{"compound": "BeZnSnGeP4", "space_group": "No. 82", "method": "DFT-LDA", "harmonic average of the effective mass of holes over crystal directions [mₑ]": 0.215}
{"compound": "MgP2ZrS6", "system": "sheet", "method": "HSEsol", "theoretical band gap [eV]": 0.00}
{"compound": "alpha-B", "space_group": "R-3m", "observed": "B (β-rhombohedral, R-3m): hole mass = 1.8 m_e", "method": "WC", "harmonic average of the effective mass of holes over crystal directions [mₑ]": 0.281}
{"compound": "TaNbP2", "space_group": "Pc", "system": "+2% biaxial strain in the (001) plane", "method": "DFT (PBEsol)", "softest optical mode frequency at q = 0 (negative if unstable) [cm^-1]": 130.5}
{"compound": "WMo3N4", "space_group": "No. 12", "method": "DFT (PBE)", "formation energy per atom [eV atom⁻¹]": -0.34}
{"compound": "CaSn", "space_group": "Cmcm", "observed": "formation enthalpy = -0.824 eV/atom (298 K)", "method": "WC", "formation energy per atom [eV atom⁻¹]": -0.74}
{"compound": "full-Heusler NbFe2Al", "space_group": "Fm-3m", "method": "DFT (PBE)", "unit cell dimension a [Å]": 5.919, "mass per unit volume [g/cm³]": 7.417, "nearest-neighbor distance averaged over all atoms [Å]": 2.563}
{"compound": "willemite-II silicon nitride", "space_group": "No. 220", "system": "+1% equibiaxial strain in (001)", "method": "PET-OMAD-S (machine-learned potential)", "E_strained − E_unstrained [meV atom⁻¹]": 2.160, "mean in-plane stress σ_∥ (positive = tensile) [GPa]": 3.640}
{"compound": "ScTi3C4", "space_group": "No. 65", "method": "MACE-MPA-0 (machine-learned potential)", "formation energy per atom [eV atom⁻¹]": -0.73}
{"compound": "Ta2VSi6", "space_group": "No. 21", "system": "-1.5% equibiaxial strain in (001)", "method": "DFT (PBE)", "volume per atom [Å³ per atom]": 13.8}
{"compound": "MgEu2BSi2", "space_group": "Fddd", "method": "PBE+U", "volume per atom [Å³ per atom]": 22.1}
{"compound": "triiron phosphide", "space_group": "No. 82", "system": "+1% axial strain in the [001] direction", "method": "DFT (PBEsol)", "average lateral strain [%]": -0.328}
{"compound": "Ag9CuIn2Sn4", "space_group": "No. 8", "method": "MACE-MPA-0 (machine-learned potential)", "volume per atom [Å³ per atom]": 20.2}
{"compound": "delta-niobium mononitride", "observed": "volume = 10.50 Å³/atom (diffraction)", "method": "AM05", "volume per atom [Å³ per atom]": 10.7}
{"compound": "InAlN2", "space_group": "No. 156", "system": "-1.5% axial strain in the [0001] direction", "method": "DFT (PBEsol)", "softest optical mode frequency at q = 0 (negative if unstable) [cm^-1]": 143.9}
{"compound": "In4GaPAs4", "space_group": "No. 107", "method": "PET-OMat-S (machine-learned potential)", "remark": "without LO-TO splitting", "maximum zone-center phonon frequency (no LO-TO splitting) [cm^-1]": 229}
{"compound": "Al3B3N5Sb", "space_group": "No. 156", "method": "rev-vdW-DF2", "formation energy per atom [eV atom⁻¹]": -0.19}
{"compound": "GaAlO3", "space_group": "R3", "observed": "GaAlO3 (alloy, R-3c): band gap = 6.45 eV (film, XPS energy-loss onset)", "method": "DFT (PBEsol)", "theoretical direct band gap [eV]": 3.980}
{"compound": "orthorhombic PdSn", "system": "-1% equibiaxial strain in (100)", "method": "DFT (PBEsol)", "average DOS within approximately ±0.2 eV of the Fermi level [states/eV per atom]": 0.233, "mean in-plane stress σ_∥ (positive = tensile) [GPa]": -1.193}
{"compound": "Sn4SSeTe2", "space_group": "No. 6", "system": "+0.8% equibiaxial strain in (001)", "method": "r2SCAN meta-GGA", "volume per atom [Å³ per atom]": 30.7}
{"compound": "PtGe4", "space_group": "Ccce", "method": "PET-MAD-S 1.6 (machine-learned potential)", "remark": "without LO-TO splitting", "maximum zone-center phonon frequency (no LO-TO splitting) [cm^-1]": 212}
{"compound": "K2OsCl4Br2", "space_group": "No. 44", "system": "at a pressure of 2 GPa", "method": "DFT (PBEsol)", "theoretical band gap [eV]": 0.00}
{"compound": "Al4TeSeS2", "space_group": "No. 156", "method": "PBE+D3(BJ)", "unit cell dimension a [Å]": 3.726, "c-axis length [Å]": 16.15, "mass per unit volume [g/cm³]": 3.237, "nearest-neighbor distance averaged over all atoms [Å]": 2.439, "minimum distance from S to its nearest neighbors [Å]": 2.365, "distance from sulfur to the furthest atom in its first coordination sphere [Å]": 2.367}
{"compound": "Ba2TiMoO6", "space_group": "Fm-3m", "method": "DFT (PBE)", "formation energy per atom [eV atom⁻¹]": -2.73}